Computed values

formula & space group & system & method & remark & highest zone-center phonon frequency [cm⁻¹] & expt. \\
\hline
monoclinic Ag6GeMoS8 & Pm, No. 6 & - & PET-OMat-S (machine-learned potential) & without LO-TO splitting & 437 & - \\
PbSrSb4O12 & P-31m & - & SevenNet-l3i5 (machine-learned potential) & without LO-TO splitting & 645 & - \\
2H-silicon & - & - & SevenNet-l3i5 (machine-learned potential) & without LO-TO splitting & 417 & highest zone-centre phonon = 516 cm⁻¹ (4-layer polytype, powder, Raman at room temperature) \\
Hf2GeSiO8 & I-4 & - & SevenNet-l3i5 (machine-learned potential) & without LO-TO splitting & 813 & - \\
rhombohedral YSc2Al2As5 & R3m, No. 160 & - & MACE-MPA-0 (machine-learned potential) & without LO-TO splitting & 248 & - \\
orthorhombic titanium monosilicide & Cmmm, No. 65 & under uniaxial strain of +1% in the [010] direction & GGA-PBE & without LO-TO splitting & 351 & - \\
orthorhombic ordered Sn0.5Si0.5O2 & Cmmm, No. 65 & under biaxial strain of -1.5% in the (001) plane & LDA & without LO-TO splitting & 873 & - \\
Ta3CP2 & Amm2 & - & MACE-MPA-0 (machine-learned potential) & doubtful: it relaxed to a cell whose proportions differ from the given one's by over 8%; without LO-TO splitting & 482 & - \\
B3P2As & Imm2 & - & GGA-PBEsol & without LO-TO splitting & 801 & - \\
tetragonal TiAlC2 & P4/mmm, No. 123 & - & GGA-PBEsol & without LO-TO splitting & 599 & - \\
Sr2HfTiO6 & Amm2 & - & GGA-PBEsol & without LO-TO splitting & 782 & - \\
tungsten disulfide & - & ultrathin sheet, -2% in-plane biaxial strain & PET-MAD-S 1.6 (machine-learned potential) & without LO-TO splitting & 412 & - \\
orthorhombic ordered In0.5Al0.5Sb & Pmn2_1, No. 31 & under biaxial strain of +0.75% in the (100) plane & SevenNet-l3i5 (machine-learned potential) & without LO-TO splitting & 257 & - \\
L10 PdFe & - & - & GGA-PBEsol & without LO-TO splitting & 250 & - \\
hexagonal Ti2AlAs3 & P-6m2, No. 187 & - & PET-OMat-S (machine-learned potential) & without LO-TO splitting & 280 & - \\
rhombohedral LaYAl2O6 & R32, No. 155 & - & GGA-PBEsol & without LO-TO splitting & 763 & - \\
chalcopyrite silver gallium sulfide & I-42d, No. 122 & - & GGA-PBE & without LO-TO splitting & 344 & highest zone-centre phonon = 368.3 cm⁻¹ (E(TO) mode) \\
orthorhombic NbW & Cmmm, No. 65 & - & PET-OMat-S (machine-learned potential) & without LO-TO splitting & 218 & - \\
orthorhombic ordered AlP0.6As0.4 & Imm2, No. 44 & - & GFN1-xTB (tight binding) & without LO-TO splitting & 417 & - \\
cubic strontium stannate & Pm-3m, No. 221 & at p = 20 GPa & GGA-PBEsol & without LO-TO splitting & 845 & - \\
orthorhombic YSc4N5 & Immm, No. 71 & - & PET-OMat-S (machine-learned potential) & without LO-TO splitting & 623 & - \\
Na2Hg2CSe & P-6m2 & - & MACE-MPA-0 (machine-learned potential) & without LO-TO splitting & 170 & - \\
tetragonal Ca2ZrTiO6 & P4/mmm, No. 123 & - & rigid-ion Morse (force field) & without LO-TO splitting & 1045 & - \\
tetragonal InTaN2F2 & P-4m2, No. 115 & - & SevenNet-0 (machine-learned potential) & without LO-TO splitting & 618 & - \\